First-principles data

Q: What does PBEsol give for Lu2Zn17 (R-3m, No. 166) (+2.4% biaxial strain in the (0001) plane, other dimensions held)?
A: The DOS within ~0.4 eV of EF is 0.240 states/eV per atom, the elastic strain energy is 12.05 meV atom⁻¹ and the average in-plane normal stress (+ tensile, − compressive) is 5.034 GPa.

Task: estimate the PET-OMAD-S (machine-learned potential) result for rock-salt NaF (Fm-3m, No. 225).
Answer: bulk modulus B0 46 GPa
Experiment gives it a bulk modulus of 48.53 GPa (rock salt, 295 K, adiabatic, from single-crystal constants, ultrasonic pulse).

Q: What does r2SCAN give for AgCuNiSn (R3m, No. 160) (at 5 GPa)?
A: The cell volume per atom is 14.6 Å3/atom.

Q: What does r2SCAN give for Nb2WVO8 (Cmm2, No. 35) (-1.5% biaxial strain in the (001) plane)?
A: The magnetic moment is 0.24 μB per atom.

Q: What does PBE give for HfTi2TaN4 (P3m1, No. 156) (+5.4% shear strain between [0001] and [1-100])?
A: The mean distance to the closest neighbouring atom is 2.129 Å, the minimum first-shell distance around Hf is 2.183 Å and the maximum distance from Hf to its first-shell neighbors is 2.287 Å.

Q: What does PBE+D3 give for ordered Cd0.5Zn0.5S0.75Se0.25 (P3m1, No. 156) (+1.2% uniaxial strain along [1-100])?
A: The calculated VBM–CBM gap is 0.74 eV.

Q: What does PBE give for orthorhombic ZnGeN2 (Pna21) (+1.5% biaxial strain in the (001) plane)?
A: The electron band mass is 0.17 m₀.

Q: What does MACE-MPA-0 (machine-learned potential) give for Ag2MnSnS4 (I-42m, No. 121) (-2% biaxial strain in the (001) plane)?
A: The cell volume per atom is 23.6 Å3/atom.

Task: estimate the PBEsol result for MoPb2 (P6422, No. 181).
Answer: cell volume per atom 21.4 Å3/atom

Q: What does PBEsol give for KBiHf2O6 (Amm2) (at 10 GPa)?
A: The cell volume per atom is 13.1 Å3/atom.

Q: What does PET-OMat-S (machine-learned potential) give for FeNiB2 (Amm2)?
A: The cell volume per atom is 8.0 Å3/atom.

Q: What does PET-OMat-S (machine-learned potential) give for BiTaO4 (Pbcn, No. 60)?
A: The cell volume per atom is 14.6 Å3/atom.
Experiment gives BiTaO4 (Pnna) a volume of 13.72 Å³/atom (diffraction).